| Crystal | Symmetry | Case | expt. | Theory | Result |
|---|---|---|---|---|---|
| BaHo2NiO5 | P4/mbm | - | - | r2SCAN | shear modulus μ 87 GPa; Young's modulus (Y) 222 GPa |
| rutile (TiO$_2$) | - | - | band gap = 3.0 eV (rutile, bulk) | G0W0 from r2SCAN | computed G₀W₀ gap 3.39 eV |
| H\|Si2\|Cl at +1% strain with 18×10¹² holes per cm² | - | - | - | LDA (charged gate) | electric-field-induced change in E$_g$ -29 meV; gate voltage -1.78 V; gate-stack CET 1.70 nm |
| CrTiO$_5$ | P$\bar{1}$, #2 | - | - | r2SCAN+rVV10 | computed band gap 2.39 eV |
| Ag2CrO4 | Fddd | - | Ag2CrO4 (orthorhombic, Pnma): band gap = 1.76 eV (powder, UV-vis diffuse reflectance) | HSE06 | computed band gap 1.56 eV |
| Cu3Au-type Pd$_3$Pb | - | (111) surface plane | - | learned potential, on a structure that it relaxed and DFT didn't | ΔE$_{ads}$ of C* (MLFF energy, MLFF-optimised geometry) 3.44 eV; CH$_3$ adsorption energy from relaxation with a machine-learned potential 0.81 eV; ΔE$_{ads}$(C) − ΔE$_{ads}$(CH$_3$) (MLIP energies, MLIP-relaxed geometry) 2.63 eV |
| Hg2PCl2 | C2/m | - | - | r2SCAN | ρ 6.94 g/cm³; formation energy with respect to competing phases -19 meV per atom; cohesive energy of the solid 1.97 eV per atom |
| Mg$_4$RhPt | P4/mmm, #123 | (001) surface plane | - | RPBE | RPBE adsorption energy of H -0.19 eV; DFT-RPBE CO adsorption energy -0.53 eV; RPBE adsorption energy of H relative to that of CO 0.34 eV |